DFT results

Task: estimate the GGA-PBE result for AuGaO2 (P63/mmc).
Answer: incompressibility 152 GPa

Q: What does PBE+U give for ZrFe3Rb2F12 (C2/m)?
A: The maximum local spin moment is 3.780 μ_B.

Task: estimate the GGA-PBEsol result for Fe3Co (P4/mmm) (-0.75% biaxial strain parallel to (001)).
Answer: net magnetization 2.27 μB/atom
Measurements on unstrained Fe3Co (phase not stated) find a saturation moment per atom of 2.5 μB (approximate peak value of Fe-Co alloys near this composition).

Q: What does GGA-PBE give for ordered PbHf0.5Ti0.5O3 (P4/mmm) (at a pressure of 10 GPa)?
A: The average volume per atom is 12.8 A^3/atom.

Task: estimate the GGA-PBEsol result for alpha-lithium oxide (+3.6% (110) biaxial strain, out-of-plane dimension fixed).
Answer: nearest-neighbor distance averaged over all atoms 2.009 Å, shortest center-to-vertex distance in the O coordination polyhedron 2.009 Å and longest O bond length in the first coordination shell 2.058 Å

Task: estimate the PET-MAD-S 1.6 (machine-learned potential) result for wurtzite zinc oxide (P6_3mc) (+3% (0001) biaxial strain, out-of-plane dimension fixed).
Answer: E(ε) − E(0) 21.31 meV atom⁻¹ and ⟨σ_∥⟩ (tension positive) 9.060 GPa

Q: What does GGA-PBEsol give for antifluorite lithium sulfide (+1% biaxial strain parallel to (001))?
A: The theoretical band gap is 3.15 eV.

Task: estimate the DFT-LDA result for 2H-tungsten diselenide (P6_3/mmc).
Answer: incompressibility 64 GPa
In the lab, WSe2 (P63/mmc) shows a bulk modulus of 72 GPa.

Q: What does GGA-PBEsol give for Li6NSb (P-6m2)?
A: The D(E) averaged from about 0.2 eV below to about 0.2 eV above E_F is 0.035 states/eV per atom.

Task: estimate the GGA-PBEsol result for Fe2KAs2 (I4/mmm).
Answer: net magnetization 0.28 μB/atom

Task: estimate the r²SCAN result for a two-dimensional structure of B2PN (+1.5% in-plane biaxial strain).
Answer: E(ε) − E(0) 12.76 meV atom⁻¹ and mean in-plane stress (σ_xx + σ_yy)/2 (negative in compression) 3.586 N/m

Q: What does PET-OMat-S (machine-learned potential) give for FeCoLa2O6 (Fm-3m)?
A: The longitudinal wave velocity of the polycrystalline aggregate is 6.542 km s⁻¹, the isotropic aggregate V_S is 3.686 km s⁻¹ and the Debye temperature from elastic constants is 539.6 K.

Q: What does HSE give for ordered K0.4Na0.6Br (I4/mmm)?
A: The theoretical band gap is 5.33 eV.

Task: estimate the GGA-PBEsol result for Re2RuPtSi2 (Pmn21) (-0.8% biaxial strain in the (010) plane).
Answer: average volume per atom 13.6 A^3/atom

Task: estimate the revTPSS result for GaAl4P5 (Imm2) (at 0.5 GPa).
Answer: average volume per atom 20.4 A^3/atom

Q: What does GGA-PBEsol give for Cs2PbS3 (Cmcm) (remark: doubtful)?
A: The orientationally averaged effective hole mass (harmonic average) is 0.778 m_e.

Task: estimate the GGA-PBE result for Ga3PAs2 (Cc).
Answer: mass per unit volume 4.757 g/cm3, nearest-neighbor distance averaged over all atoms 2.422 Å, lattice parameter a 6.934 Å, b lattice parameter 12.01 Å, cell length c 6.932 Å and lattice angle β of the conventional cell 109.4 degrees

Q: What does GGA-PBE give for Ag3IrTi4 (P4/mmm)?
A: The theoretical band gap is 0.00 eV.

Task: estimate the GFN1-xTB (tight binding) result for In5P3As2 (Imm2).
Answer: incompressibility 61 GPa

Q: What does PBE+D3 give for rock salt strontium telluride (Fm-3m) (-3.6% biaxial strain parallel to (111))?
A: The theoretical E_g (direct) is 2.128 eV.
In experiments on unstrained SrTe (Fm-3m), the smallest direct gap is 3.6 eV (optical spectroscopy).

Task: estimate the PET-MAD-S 1.6 (machine-learned potential) result for ordered MgPbAs1.5P0.5 (R3m).
Answer: incompressibility 45 GPa

Q: What does GGA-PBE give for Al2GaN3 (P3m1) (+1% uniaxial strain parallel to [0001]) (remark: doubtful)?
A: The orientationally averaged effective hole mass (harmonic average) is 0.552 m_e.

Q: What does r²SCAN+rVV10 give for ordered InTe0.5Se0.25S0.25 (P3m1)?
A: The theoretical E_g (direct) is 0.394 eV.

Task: estimate the HSE06@PBE result for AlInO3 (R32).
Answer: theoretical E_g (direct) 4.528 eV

Task: estimate the PET-OMat-S (machine-learned potential) result for Co3PdB2 (Fmm2) (+3% uniaxial strain along [001], other dimensions held).
Answer: E(ε) − E(0) 9.218 meV atom⁻¹ and σ (uniaxial, tension positive) 9.973 GPa

Q: What does PET-MAD-S 1.6 (machine-learned potential) give for VScSi2 (Pmc2_1) (+1.5% uniaxial strain parallel to [001])?
A: The E(ε) − E(0) is 1.426 meV atom⁻¹ and the σ (uniaxial, tension positive) is 1.980 GPa.

Task: estimate the GGA-PBEsol result for SnCu3 (P6_3/mmc) (+3% uniaxial strain parallel to [1-100]) (remark: doubtful: the k-mesh, or the interpolation on it, may be too coarse).
Answer: E(ε) − E(0) 2.517 meV atom⁻¹

Q: What does GGA-PBEsol give for ordered CuIn0.5Ga0.5Se2 (I-4) (+3% biaxial strain parallel to (100))?
A: The E(ε) − E(0) is 8.536 meV atom⁻¹ and the ⟨σ_∥⟩ (tension positive) is 2.006 GPa.

Task: estimate the GGA-PBEsol result for Al6Re (Cmcm).
Answer: D(E) averaged from about 0.4 eV below to about 0.4 eV above E_F 0.248 states/eV per atom

Q: What does GGA-PBEsol give for Ca3ZrSn2O9 (Cmmm) (on the lattice of Pb3ZrSn2O9)?
A: The electron band mass is 0.29 m_e.

Q: What does MACE-MPA-0 (machine-learned potential) give for CoFeB2 (Pmc2_1) (+1.6% uniaxial strain parallel to [001])?
A: The average volume per atom is 7.8 A^3/atom.

Task: estimate the GGA-PBE result for TaScBa2O6 (P4/mmm) (-1.2% biaxial strain parallel to (001)).
Answer: ε_zz (z normal to the (001) plane) 0.798 %